Simulation summary

formula	space group	system	functional	remark	result	observed
In7P4As3	Cm	+2.4% biaxial strain in the (001) plane	PBEsol+D3(BJ)	-	E(ε) − E(0) 11.56 meV atom⁻¹; average of the two in-plane principal stresses (tension taken as positive) 2.889 GPa	-
tetragonal PbTiO3	P4mm	-0.8% biaxial strain in the (001) plane	PBEsol	-	(001) out-of-plane strain 2.787 %	-
ScCa2TaO6	Pmm2	-	PBE	-	CBM effective mass 0.92 m_0	-
MgEuF4	Cmcm, orthorhombic	-	PBE+U	-	maximum site-projected spin moment 6.740 μB	-
WSSe	P-3m1, trigonal	uniaxially strained by -2.4% along [1-100]	GFN1-xTB (tight binding)	without LO-TO splitting	highest Γ-point phonon frequency 431 cm-1	WSSe (Janus 2H-type monolayer, P3m1): highest zone-centre phonon 423 cm⁻¹ (monolayer, 10 K, Raman)
CdHg3	P63/mmc, hexagonal	-	PBE	doubtful	density of electronic states g(E) within roughly 0.2 eV on either side of the Fermi level 0.307 states/eV per atom	-
Sn4S3Se5	Cm	-	PBE+D3(BJ)	-	ΔHf -0.43 eV atom⁻¹	-
NiPd3Ge4	Pm, monoclinic	under an applied pressure of 2.5 GPa	PBEsol	-	distance from Ge to its farthest first-shell neighbor 2.822 Å; ΔV/V -1.619 %	-
Zn3Pt2	P63/mmc, hexagonal	-	LDA	doubtful	density of electronic states g(E) within roughly 0.2 eV on either side of the Fermi level 0.327 states/eV per atom	-
CoMo2	Fm-3m, cubic	under an applied pressure of 1.5 GPa	LDA	-	cell volume per atom 14.8 Å3/atom	-
MgPbLi2P2O8	P-3, trigonal	uniaxially strained by -1.6% along [11-20]	PBE	-	cell volume per atom 11.1 Å3/atom	-
HgCd3Se2Te2	P3m1, trigonal	-	Stillinger-Weber (force field)	-	K0 47 GPa	-
antiperovskite InSc3N	Pm-3m, cubic	-	r2SCAN	-	K0 113 GPa	-
Ti3Zr4VSi8	Pm, monoclinic	-	MACE-MPA-0 (machine-learned potential)	-	polycrystalline shear modulus in the Voigt-Reuss-Hill approximation 93.81 GPa; isotropic Young's modulus in the Voigt–Reuss–Hill (VRH) scheme 232.1 GPa	-
Ni3PtSi4	Pm, monoclinic	under an applied pressure of 2.5 GPa	revPBE	-	density of electronic states g(E) within roughly 0.2 eV on either side of the Fermi level 0.292 states/eV per atom	-
3R-TaS2	R3m, rhombohedral	-	revPBE	-	density of electronic states g(E) within roughly 0.2 eV on either side of the Fermi level 0.730 states/eV per atom; average vF 2.772 10⁵ m/s	-
MnNBr	P-6m2, hexagonal	under an applied pressure of 2 GPa	rVV10	not the ground state	theoretical energy band gap 0.00 eV	-
HgMnRbCsF6	I-4m2, tetragonal	-	PBEsol	-	a-axis length 6.522 Å; unit-cell parameter c 9.243 Å; ρ_calc 4.966 g/cm³; average distance from each atom to its closest neighbor 2.217 Å	-
ZrSi2O6	C222, orthorhombic	-	PW91	-	theoretical energy band gap 5.27 eV	-
In5Sb3As2	I-4m2, tetragonal	(001)-plane biaxial strain: -1.5%	vdW-DF2	doubtful	E(ε) − E(0) 2.414 meV atom⁻¹	-
V3NbO8	Cmmm, orthorhombic	-	MACE-MPA-0 (machine-learned potential)	-	polycrystalline shear modulus in the Voigt-Reuss-Hill approximation 42.47 GPa; isotropic Young's modulus in the Voigt–Reuss–Hill (VRH) scheme 118.7 GPa	-
SiC	P63/mmc, hexagonal	-	WC	-	density of electronic states g(E) within roughly 0.2 eV on either side of the Fermi level 0.134 states/eV per atom; energy relative to the R3m phase 739.8 meV atom⁻¹	-
HgCd4S5	I-4m2, tetragonal	+4.5% shear deformation between [100] and [001]	PBEsol0	-	theoretical smallest direct gap 1.984 eV	-
GaInNAs	Pmm2, orthorhombic	-	PBE	-	frequency of the lowest Γ-point optical mode (negative values denote imaginary frequencies) 79.92 cm-1	-
In2TeS	Ima2, orthorhombic	(001)-plane biaxial strain: +2.4%	PET-MAD-S 1.6 (machine-learned potential)	-	E(ε) − E(0) 4.389 meV atom⁻¹; average of the two in-plane principal stresses (tension taken as positive) 0.956 GPa	-
Hg2MnLu	P4/mmm, tetragonal	(100)-plane biaxial strain: -1%	PBEsol	-	theoretical energy band gap 0.00 eV	-
NaCl-type HfC	-	(001)-plane biaxial strain: -3%	PET-OMat-S (machine-learned potential)	-	E(ε) − E(0) 43.09 meV atom⁻¹; average of the two in-plane principal stresses (tension taken as positive) -20.05 GPa	-
CoP2O6	C2/c, monoclinic	-	PBE	-	maximum site-projected spin moment 2.551 μB	-
MoV2TiN4	P-3m1, trigonal	ordering with P-3m1 symmetry, 9% of pairs unlike	PBEsol	-	density of electronic states g(E) within roughly 0.4 eV on either side of the Fermi level 0.426 states/eV per atom; total energy with respect to the P3m1 configuration with 9% unlike-atom pairs 4.174 meV atom⁻¹	-
In2PSb	P-4m2, tetragonal	-	LDA	-	frequency of the lowest Γ-point optical mode (negative values denote imaginary frequencies) 48.37 cm-1	-
Nb3Mo3Al2	Pmm2	-	PBEsol	-	cell volume per atom 15.9 Å3/atom	-
MnVTa2	P2/m, monoclinic	(001)-plane biaxial strain: +2%	LDA	-	density of electronic states g(E) within roughly 0.2 eV on either side of the Fermi level 0.913 states/eV per atom; average vF 4.008 10⁵ m/s; E(ε) − E(0) 10.70 meV atom⁻¹; average of the two in-plane principal stresses (tension taken as positive) 6.156 GPa	-